When Cs3As [P63cm] is calculated with optB88-vdW, the energy of formation is -0.42 eV per atom.

We ran RPBE on CsYZnSe3 [Cmcm] and found that its lattice constant a is 4.250 Å, its lattice constant b is 16.787 Å and its lattice constant c is 11.189 Å. In the lab, it shows a = 4.141, b = 15.815, c = 10.928 Å (153 K, diffraction, on the paper's own axes).

When antimony sulfobromide [Pnma] is calculated with rVV10, the energy of formation is -0.48 eV per atom.

We ran r2SCAN on CdCl2-type manganese(II) chloride and found that its lattice constant a is 3.686 Å and its lattice constant c is 18.174 Å. Measurements on it find a = 3.686 Å (CdCl2 type).

We ran CAM-B3LYP on Cs3Sb2Br9 [P-3m1] (on the r2SCAN+rVV10 structure) and found that its calculated band gap is 4.78 eV. Measurements on it find an optical gap of 2.31 eV (layered vacancy-ordered perovskite, powder, UV-vis reflectance).

We ran PBEsol on D022 niobium trialuminide [I4/mmm] and found that its energy of formation is -0.43 eV per atom.

When CdFe2O4 spinel ferrite is calculated with PBE, the calculated least direct gap is 0.55 eV. When CdFe2O4 (alloy, Fd-3m) is measured, the smallest direct gap is 2.1 eV (film, 130 nm, optical absorption).

We ran BEEF-vdW, with its ensemble's spread on lithium perchlorate [Pnma] and found that its energy of formation is -0.53 eV per atom. Measurements on it find a formation enthalpy of -91 kcal/mol (298 K).

We ran AM05 on CsCl-type thallium bromide [Pm-3m] and found that its longitudinal speed of sound is 2.11 km/s, its transverse speed of sound is 1.09 km/s and its Debye temperature is 115 K. Experiment gives TlBr (Pm-3m) a longitudinal speed of sound of 2.139 km/s (CsCl type, single crystal, 300 K, Hill average of single-crystal constants, ultrasonic pulse), a transverse speed of sound of 1.096 km/s (CsCl type, single crystal, 298 K, Hill average of single-crystal constants, ultrasonic pulse) and a Debye temperature of 114 K (from elastic constants).

When trippkeite (copper(II) metaarsenite) is calculated with PBE+D3 (remark: without LO-TO splitting), the top optical phonon is 741 cm⁻¹. Experimentally, it has a highest zone-centre phonon of 806.4 cm⁻¹ (tetragonal trippkeite (schafarzikite type), 295 K, Raman spectroscopy).

When perovskite MgNi3C is calculated with r2SCAN0, the volume is 10.6 Å³ per atom.

We ran optB88-vdW on zincblende zinc selenide and found that its isotropic shear modulus is 26.6 GPa, its isotropic Young's modulus is 69.3 GPa, its isotropic Poisson's ratio is 0.302, its elastic constant C11 is 80.4 GPa, its elastic constant C12 is 47.6 GPa and its elastic constant C13 is 47.6 GPa. When it is measured, the shear modulus is 29.1 GPa, the Young's modulus is 70 GPa, the Poisson's ratio is 0.29, the C11 is 85.9 GPa (295 K, ultrasonic pulse echo) and the C12 is 50.6 GPa (295 K, ultrasonic pulse echo).

We ran PBE+D3 on copper aluminate spinel and found that its calculated band gap is 0.00 eV.

We ran LDA on sodium sulfite [P-3] and found that its energy of formation is -1.93 eV per atom. In experiments on it, the formation enthalpy is -260.6 kcal/mol (hexagonal).

We ran optB86b-vdW on Ir3Ge7-type molybdenum antimonide and found that its longitudinal speed of sound is 4.69 km/s, its transverse speed of sound is 2.54 km/s and its Debye temperature is 300 K. In experiments on it, the Debye temperature is 283 K (polycrystal, calorimetric, relaxation calorimetry).

When Nb3Se5Cl7 [P2_1/m] is calculated with vdW-DF2, the energy of formation is -1.15 eV per atom.